DFT results

| crystal | space group | system | method | remark | result | experiment |
|---|---|---|---|---|---|---|
| Cu4CdSrO6 | #25 | - | SevenNet-0 (machine-learned potential) | - | E$_{form}$ -1.04 eV/atom | - |
| Sn$_{2}$Fe$_{5}$Ge | I4/mmm | - | PBEsol+DMFT | - | largest long-lived d-shell local moment in the paramagnetic state 2.413 μ_B; max. instantaneous d moment 2.642 μ_B | - |
| tellurium | Pm$\bar{3}$m | pressure: 1.5 GPa | HSE12s | - | D(E) averaged from about 0.2 eV below to about 0.2 eV above E$_{F}$ 0.467 states/eV per atom; Fermi-surface average of v$_{F}$ 18.34 10⁵ m/s | - |
| CoScC | P4$_{2}$/mmc | spins antiparallel between neighbouring (100) planes | r2SCAN | - | D(E) averaged from about 0.4 eV below to about 0.4 eV above E$_{F}$ 0.431 states/eV per atom | - |
| ScRhPb | Pnma | - | v2-sregTM | - | theoretical VBM–CBM gap 0.00 eV | - |
| InCd$_{2}$CuSe$_{4}$ | Cm | - | HSE06 | doubtful: it includes the strain energy of another functional's geometry | E$_{form}$ -0.65 eV/atom | - |
| Al$_{3}$CuCo$_{3}$Ir | P4mm | - | MACE-MPA-0 (machine-learned potential) | without LO-TO splitting | highest Γ-point phonon frequency 386 cm⁻¹ | - |
| Al$_{4}$Pd$_{3}$AgNa$_{2}$ | P$\bar{4}$m2 | - | PET-OMAD-S (machine-learned potential) | doubtful: it relaxed to a cell whose proportions differ from the given one's by over 8% | E$_{form}$ -0.36 eV/atom | - |
| FeNaH$_{3}$ | P6$_{3}$/mmc | 90° spiral spin structure | PBEsol | - | mean nearest-neighbour distance 1.854 Å | - |
| Ir$_{3}$PuB$_{2}$ | P6/mmm | (0001) plane strained biaxially by +2.4% | LDA | - | lowest optical-branch frequency at the BZ center (negative for an imaginary mode) 79.69 cm⁻¹ | - |
| Be$_{3}$Cd$_{5}$S$_{7}$Te | Cm | - | PBEsol | - | conduction-band effective mass 0.19 m_e | - |
| InScZn$_{3}$Se$_{6}$ | R3 | - | SevenNet-0 (machine-learned potential) | - | volume 26.7 Å³ per atom | - |
| Ni2In-type strontium difluoride | - | pressure: 6 GPa | B3LYP | - | theoretical VBM–CBM gap 8.94 eV | - |
| NbScMg$_{2}$O$_{6}$ | Fm$\bar{3}$m | - | HSE06 | - | theoretical smallest direct gap 2.449 eV | - |
| IrRuO$_{4}$ | Cmmm | uniaxially strained by +2% along [010] | r2SCAN | - | volume 10.7 Å³ per atom | - |
| HgAgLiSiS$_{4}$ | Pc | - | SevenNet-l3i5 (machine-learned potential) | - | lowest optical-branch frequency at the BZ center (negative for an imaginary mode) 31.88 cm⁻¹ | - |
| Co$_{2}$MnGe | Fm$\bar{3}$m | (001) plane strained biaxially by +3% | LDA | - | magnetic moment 1.25 μB/atom | unstrained Co2MnGe (Fm-3m): saturation moment per atom 1.25 μB (polycrystal, 4.2 K, magnetisation at 70 kOe) |
| CdMg$_{5}$ | Amm2 | in the unit cell of Mg$_{5}$In | HSEsol | - | theoretical VBM–CBM gap 0.00 eV | - |
| CuFr$_{2}$Cl$_{5}$ | P4/mmm | (001) plane strained biaxially by -0.75% | r2SCAN | doubtful: the k-mesh, or the interpolation on it, may be too coarse | largest local spin magnetic moment μ$_{spin}$ 0.521 μ_B | - |
| Ni$_{3}$FeCo$_{2}$ | P4/mmm | - | WC | - | magnetic moment 1.29 μB/atom | - |
| PbGe2Br6 | C2/m | - | rev-vdW-DF2 | - | E$_{form}$ -0.91 eV/atom | - |
| Pb$_{3}$SeTe$_{2}$ | P$\bar{3}$m1 | - | rev-vdW-DF2 | - | E$_{form}$ -0.45 eV/atom | - |
| sodium lanthanum titanate | R3 | - | HSE06+BSE | doubtful | E$_{B}$ of the lowest-lying direct exciton 0.521 eV; n$_{BSE}$(589 nm) 2.482 | - |
| Ga$_{4}$In$_{3}$SbAs$_{6}$ | R3m | - | SOGGA | - | theoretical VBM–CBM gap 0.00 eV | - |
| MoNbBa$_{2}$O$_{6}$ | Fm$\bar{3}$m | pressure: 20 GPa | LDA | not the ground state | magnetic moment 0.00 μB/atom | - |
| Zr2PtS4Se2 | Cm | - | GLLB-SC | - | conduction-band effective mass 0.96 m_e | - |
| Zn$_{3}$Li$_{4}$ | R$\bar{3}$m | relaxed from R$\bar{3}$m | PET-OMAD-S (machine-learned potential) | - | volume 14.7 Å³ per atom | - |
| CoRuMo | P6$_{3}$/mmc | - | PET-OMat-S (machine-learned potential) | - | Voigt–Reuss–Hill shear modulus 135.8 GPa; polycrystalline Young's modulus (Hill) 348.5 GPa; elastic stiffness c11 493.9 GPa; elastic stiffness c12 204.5 GPa; elastic stiffness c13 135.3 GPa; elastic stiffness c33 478.2 GPa | - |
| monoclinic zirconium(IV) oxide | P2$_{1}$/c | [010]–[100] shear strain: +4.5% | MVS | - | theoretical smallest direct gap 4.386 eV | unstrained ZrO2 (monoclinic, P21/c): smallest direct gap 5.3 eV (electron energy loss spectroscopy) |
| InScY$_{6}$N$_{8}$ | P2/m | - | revTPSS | - | onset of the high-absorption region (α ≥ 10/μm) 1.403 eV; R at 589 nm 28.98 %; 589 nm refractive index 3.058; k (589 nm) 0.870; 193 nm refractive index 2.392; k (193 nm) 1.501 | - |
| Ni$_{6}$Co$_{3}$Mn$_{5}$ | Cm | - | PET-OMat-S (machine-learned potential) | - | Voigt–Reuss–Hill shear modulus 89.44 GPa; polycrystalline Young's modulus (Hill) 208.1 GPa; ν$_{VRH}$ 0.164; longitudinal wave velocity of the polycrystalline aggregate 5.025 km s⁻¹; polycrystalline transverse sound velocity 3.187 km s⁻¹; Debye temperature Θ$_{D}$ from the average sound velocity 471.8 K | - |
| ZrScN | P$\bar{6}$m2 | - | RPA@r2SCAN | - | E$_{form}$ -1.30 eV/atom | - |